Computed values

At the GGA-PBEsol level, Li<sub>7</sub>TiO<sub>6</sub> (lithium titanium oxide) in R3 shows a formation energy of -2.09 eV/atom.

At the PBEsol0 level, rock-salt PbTe shows a theoretical smallest direct gap of 1.504 eV. As measured, it has a smallest direct gap of 0.32 eV (rocksalt, 300 K, direct).

At the GGA-PBEsol level, Rh<sub>3</sub>Si<sub>2</sub> (rhodium silicide) in P-3m1 (biaxially strained by -1.5% in the (10-10) plane) shows a volume of 13.6 Å³/atom.

According to HSE06@PBE, O<sub>8</sub>Si<sub>3</sub>W in C2 (-1% strain applied along the [001] axis) has a theoretical band gap of 2.67 eV.

According to rigid-ion Morse (force field), GeO<sub>4</sub>Zr in P2/c has a bulk modulus of 205 GPa. In the lab, GeO4Zr (I41/a) shows a bulk modulus of 238 GPa (high-pressure angle-dispersive powder X-ray diffraction).

At the GW (G0W0@PBE) level, LiNbO<sub>3</sub> (lithium niobium oxide) in P4mm (+2.25% [001]/[110] shear strain) shows a theoretical smallest direct gap of 4.215 eV. Experimentally, unstrained LiNbO3 (R3c) has a smallest direct gap of 3.8 eV (single crystal, optical absorption).

At the BLYP level, ordered Mg<sub>0.5</sub>Zn<sub>0.5</sub>O in R-3m (biaxially strained by -4.5% in the (0001) plane) shows an energy relative to the unstrained cell of 48.90 meV/atom and a mean in-plane stress, positive in tension of -17.97 GPa.

According to r²SCAN, Ge3As4 in P63/m has a lowest optical phonon at the zone centre (negative if imaginary) of -130.1 cm⁻¹.

At the vdW-DF-cx level, S<sub>3</sub>Se<sub>5</sub>Ta<sub>2</sub>W<sub>2</sub> in P3m1 shows a density of states within about 0.4 eV of the Fermi level of 0.346 states/eV per atom.

At the GGA-PBEsol level, ordered Ge<sub>0.5</sub>Si<sub>2.5</sub>N<sub>4</sub> in R-3m (biaxially strained by -2% in the (0001) plane) shows a lattice constant a of 5.418 Å, a lattice constant c of 13.68 Å, a density of 4.658 g/cm³, a mean distance to the nearest neighbour of 1.795 Å, a shortest distance from N to its first shell of neighbours of 1.750 Å and a longest distance from N to its first shell of neighbours of 1.934 Å.

At the r²SCAN level, rock-salt NTi shows a volume of 9.5 Å³/atom. When it is measured, the volume is 9.51 Å³/atom (diffraction).

At the LDA level, MnCoGe in P63/mmc (-1% biaxial strain in the (0001) plane) shows a density of states within about 0.2 eV of the Fermi level of 0.745 states/eV per atom, a spin polarisation near the Fermi level of -11.39 % and a largest spin moment on one atom of 2.808 μB. Experiment gives MnCoGe (hexagonal Ni2In-type, P63/mmc) an ordered moment of 2.4 μB (for Mn, NMR).

At the PET-OMAD-S (machine-learned potential) level, RbLiH2 in P4/mmm shows a shear modulus (Hill average) of 12.13 GPa, a Young's modulus (Hill average) of 29.32 GPa, an elastic constant C11 of 31.06 GPa, an elastic constant C12 of 12.56 GPa, an elastic constant C13 of 5.68 GPa and an elastic constant C33 of 41.15 GPa.

At the HSE06@PBE level, F<sub>6</sub>PbSi in R-3 ((10-10) plane strained biaxially by +1%, remaining dimensions unchanged) shows a theoretical band gap of 7.34 eV.

At the PET-OMAD-S (machine-learned potential) level, Al<sub>2</sub>CNZr<sub>4</sub> in P-3m1 shows a formation energy of -0.97 eV/atom.

At the GGA-PBE level, the Li-Rh-Al compound Li<sub>2</sub>RhAl in F-43m (+2.4% strain applied along the [110] axis) shows a density of states within about 0.2 eV of the Fermi level of 0.337 states/eV per atom and a mean Fermi velocity of 7.653 10⁵ m/s.

At the mBJ level, CNa<sub>2</sub>SeZn<sub>2</sub> in P4mm shows a hole mass (harmonic mean over directions) of 1.154 m_e.

According to GGA-PBEsol, 2H delafossite CuInO<sub>2</sub> (biaxially strained by -1.6% in the (11-20) plane) has an energy relative to the unstrained cell of 6.254 meV/atom and a mean in-plane stress, positive in tension of -4.401 GPa.

According to r²SCAN, Mn<sub>4</sub>InFeO<sub>7</sub> (manganese indium iron oxide) in P6<sub>3</sub>/mmc has a net magnetic moment of 0.00 μB/atom.

At the LDA level, TaNbN2 in Pmm2 shows a lattice constant a of 2.850 Å, a lattice constant b of 2.918 Å, a lattice constant c of 5.052 Å, a density of 11.93 g/cm³, a mean distance to the nearest neighbour of 2.199 Å and a shortest distance from N to its first shell of neighbours of 2.191 Å.

According to LDA, the Mg-Ir-Al compound MgIr<sub>2</sub>Al in Fm-3m has a density of states within about 0.2 eV of the Fermi level of 0.282 states/eV per atom and a mean Fermi velocity of 9.346 10⁵ m/s.

According to B3LYP, zinc-blende CdS ([001] axis strained by +3%, remaining dimensions unchanged) has a theoretical smallest direct gap of 2.265 eV. Measurements on unstrained CdS (sphalerite, F-43m) find a band gap of 2.4 eV.

According to rigid-ion Morse (force field), zincochromite (Cr<sub>2</sub>O<sub>4</sub>Zn) (biaxially strained by +2.4% in the (001) plane) (remark: not the ground state) has a lowest optical phonon at the zone centre (negative if imaginary) of 144.9 cm⁻¹.

According to GGA-PBE, LaCuTi<sub>2</sub>O<sub>6</sub> (lanthanum copper titanium oxide) in P4/mmm (remark: doubtful) has a hole mass (harmonic mean over directions) of 3.836 m_e.

According to r²SCAN, Mg<sub>4</sub>Fe<sub>2</sub>O<sub>7</sub> (magnesium iron oxide) in Cmce has a net magnetic moment of 0.00 μB/atom.

According to rev-vdW-DF2, O<sub>6</sub>Si<sub>2</sub>Sn in C2 has a hole mass (harmonic mean over directions) of 2.784 m_e.

According to HSE06@PBE, β-cristobalite O<sub>2</sub>Si in I-42d ((001) plane strained biaxially by +1%, remaining dimensions unchanged) has a theoretical smallest direct gap of 7.468 eV. In experiments on unstrained O2Si (P42/mnm), the optical gap is 8.75 eV (single crystal, 290 K, optical absorption threshold).

According to GGA-PBEsol, cubic Br<sub>3</sub>CsPb in Pm-3m has a volume of 40.7 Å³/atom. Experimentally, it has a volume of 40.45 Å³/atom (diffraction).

At the rev-vdW-DF2 level, Ge8SSe7 in Cm (-0.75% uniaxial strain along [010]) (remark: doubtful) shows a hole mass (harmonic mean over directions) of 0.400 m_e.

At the GGA-PBE level, PbSb2O6-type O<sub>6</sub>Sb<sub>2</sub>Sr in P-31m (biaxially strained by +3% in the (0001) plane) shows an energy relative to the unstrained cell of 21.19 meV/atom and a mean in-plane stress, positive in tension of 7.472 GPa.

According to r2SCAN+D3(BJ), rock-salt InTe (at 2 GPa) has a density of states within about 0.2 eV of the Fermi level of 0.435 states/eV per atom and a mean Fermi velocity of 10.37 10⁵ m/s.

At the GGA-PBEsol level, the Co-Al compound Co<sub>15</sub>Al<sub>4</sub> in P4/mmm shows a formation energy of -0.04 eV/atom.